First-principles data

## Pd5SnGa in P4/mmm
PET-OMAD-S (machine-learned potential) results
G_H: 55.79 GPa
aggregate Young's modulus Y (VRH): 149.7 GPa
c11: 215.9 GPa
c12: 119.8 GPa
c13: 135.0 GPa
c33: 203.6 GPa

## trigonal Cd6Na3Rb3AsP5 in #157
PET-OMat-S (machine-learned potential) results
G_H: 19.06 GPa
aggregate Young's modulus Y (VRH): 46.96 GPa
c11: 87.26 GPa
c12: 33.99 GPa
c13: 8.03 GPa
c33: 31.63 GPa

## tetragonal HfRb4O4 in #121
SevenNet-0+D3(BJ) (machine-learned potential) results
G_H: 7.91 GPa
aggregate Young's modulus Y (VRH): 19.56 GPa
c11: 54.43 GPa
c12: 6.60 GPa
c13: 2.87 GPa
c33: 10.43 GPa

## monoclinic IrGe in #14
PET-OMat-S (machine-learned potential) results
G_H: 53.76 GPa
aggregate Young's modulus Y (VRH): 143.8 GPa
Hill-averaged Poisson ratio: 0.337
v_L (polycrystal): 3.939 km/s
polycrystalline shear wave velocity: 1.953 km/s
Debye characteristic temperature from elastic data: 261.2 K
experimental value: IrGe (Pnma): Debye temperature 160 K (polycrystal, calorimetric, T^3 term of normal-state low-temperature heat capacity)

## tetragonal Ga4Cu8Mn2TiSc in #139
PET-OMat-S (machine-learned potential) results
G_H: 38.40 GPa
aggregate Young's modulus Y (VRH): 103.9 GPa
c11: 137.0 GPa
c12: 107.1 GPa
c13: 110.0 GPa
c33: 127.2 GPa

## tetragonal ordered Mg0.5Hg0.5Se in #115
GGA-PBEsol results
G_H: 14.52 GPa
aggregate Young's modulus Y (VRH): 39.67 GPa
c11: 75.02 GPa
c12: 31.59 GPa
c13: 43.64 GPa

## rhombohedral Cu3Na2RbP2 in #166
PET-OMAD-S (machine-learned potential) results
G_H: 23.73 GPa
aggregate Young's modulus Y (VRH): 58.58 GPa
c11: 66.05 GPa
c12: 20.84 GPa
c13: 25.63 GPa
c33: 54.67 GPa

## C6H4BrNO in P21
r2SCAN+D3(BJ) results
G_H: 3.63 GPa
aggregate Young's modulus Y (VRH): 9.60 GPa
Hill-averaged Poisson ratio: 0.322

## orthorhombic Si7GeSn6 in #44
MACE-MPA-0 (machine-learned potential) results
G_H: 24.15 GPa
aggregate Young's modulus Y (VRH): 64.34 GPa
Hill-averaged Poisson ratio: 0.332
empirically estimated Vickers hardness: 3.647 GPa
v_L (polycrystal): 4.670 km/s
polycrystalline shear wave velocity: 2.342 km/s

## monoclinic BiCuBaS3 in #11
MACE-MPA-0 (machine-learned potential) results
G_H: 21.71 GPa
aggregate Young's modulus Y (VRH): 56.17 GPa
Hill-averaged Poisson ratio: 0.294
v_L (polycrystal): 3.718 km/s
polycrystalline shear wave velocity: 2.009 km/s
Debye characteristic temperature from elastic data: 225.2 K

## cubic PbPtBa in #198
PET-MAD-S 1.6 (machine-learned potential) results
G_H: 11.09 GPa
aggregate Young's modulus Y (VRH): 30.72 GPa
c11: 59.34 GPa
c12: 37.36 GPa
c44: 11.15 GPa
Hill-averaged Poisson ratio: 0.385

## TiNbSb in I4/mmm
PET-OMat-S (machine-learned potential) results
G_H: 36.88 GPa
aggregate Young's modulus Y (VRH): 100.4 GPa
relative total energy (I4mm phase taken as zero): -68.44 meV/atom
Hill-averaged Poisson ratio: 0.361